{"formula": "trigonal C6 Li2 Se3 Sr2", "sg": "#164", "xc": "r2SCAN+rVV10", "cell volume per atom [Å^3/atom]": 18.0}
{"formula": "rhombohedral F6 Ni1 Rh1", "sg": "#148", "xc": "DFT (PBE)", "cell volume per atom [Å^3/atom]": 12.5}
{"formula": "CaCd(SeO3)2", "sg": "R-3", "xc": "r2SCAN meta-GGA", "cell volume per atom [Å^3/atom]": 14.2}
{"formula": "NaSc2I6", "sg": "P3", "xc": "r2SCAN+rVV10", "cell volume per atom [Å^3/atom]": 36.7}
{"formula": "orthorhombic In1 Ni4 Zn1", "sg": "#38", "xc": "r2SCAN meta-GGA", "cell volume per atom [Å^3/atom]": 12.3}
{"formula": "rhombohedral Hf5 Se12 Sn2", "sg": "#166", "xc": "r2SCAN+rVV10", "cell volume per atom [Å^3/atom]": 26.4}
{"formula": "delafossite silver ferrite", "sg": "#166", "experimental value": "volume = 12.39 Å³/atom (diffraction)", "xc": "r2SCAN+U", "cell volume per atom [Å^3/atom]": 12.5}
{"formula": "tetragonal F6 K2 Mn1 Na1", "sg": "#87", "xc": "r2SCAN+U", "cell volume per atom [Å^3/atom]": 14.2}
{"formula": "Ba2ThO4", "sg": "Pbam", "xc": "r2SCAN meta-GGA", "cell volume per atom [Å^3/atom]": 19.3}
{"formula": "tetragonal trinickel silicide", "sg": "#82", "xc": "r2SCAN meta-GGA", "cell volume per atom [Å^3/atom]": 10.9}
{"formula": "trigonal Ac1 Na1 Se2", "sg": "#164", "xc": "r2SCAN+rVV10", "cell volume per atom [Å^3/atom]": 31.0}
{"formula": "hexagonal manganese monoxide", "sg": "#186", "experimental value": "MnO (Fm-3m): volume = 10.97 Å³/atom (diffraction)", "xc": "r2SCAN+U", "cell volume per atom [Å^3/atom]": 13.3}
{"formula": "LuRhGe", "sg": "P-62m", "experimental value": "LuRhGe (Pnma): volume = 17.73 Å³/atom (diffraction)", "xc": "r2SCAN meta-GGA", "cell volume per atom [Å^3/atom]": 17.6}
{"formula": "rhombohedral I7 Rb1", "sg": "#160", "case": "spin-unpolarized", "xc": "r2SCAN meta-GGA", "cell volume per atom [Å^3/atom]": 77.9}
{"formula": "orthorhombic Cs4 Pd1 Sn4", "sg": "#23", "xc": "r2SCAN meta-GGA", "cell volume per atom [Å^3/atom]": 44.7}
{"formula": "orthorhombic Ir1 Li1 Pb1", "sg": "#62", "xc": "r2SCAN meta-GGA", "cell volume per atom [Å^3/atom]": 18.9}
{"formula": "cubic Ir3 Mo1", "sg": "#221", "experimental value": "Ir3 Mo1 (P63/mmc): volume = 14.29 Å³/atom (diffraction)", "xc": "DFT (PBE)", "cell volume per atom [Å^3/atom]": 14.7}
{"formula": "triclinic Fe4 Ni1 O12 Ti3", "sg": "#1", "xc": "r2SCAN+U", "cell volume per atom [Å^3/atom]": 10.4}
{"formula": "chalcopyrite cadmium silicon phosphide", "xc": "DFT (PBE)", "cell volume per atom [Å^3/atom]": 21.7}
{"formula": "KCaSb", "sg": "P63/mmc", "xc": "r2SCAN meta-GGA", "cell volume per atom [Å^3/atom]": 32.0}
{"formula": "Li2TiTeO6", "sg": "Pnn2", "xc": "r2SCAN meta-GGA", "cell volume per atom [Å^3/atom]": 10.4}
{"formula": "monoclinic Mn1 Na1 O6 Si2", "sg": "#15", "experimental value": "volume = 10.60 Å³/atom (diffraction)", "xc": "r2SCAN+rVV10", "cell volume per atom [Å^3/atom]": 10.5}
{"formula": "monoclinic O13 Sc2 Zr5", "sg": "#8", "xc": "DFT (PBE)", "cell volume per atom [Å^3/atom]": 14.4}
{"formula": "rhombohedral B1 Ca2 N5", "sg": "#166", "xc": "DFT (PBE)", "cell volume per atom [Å^3/atom]": 15.8}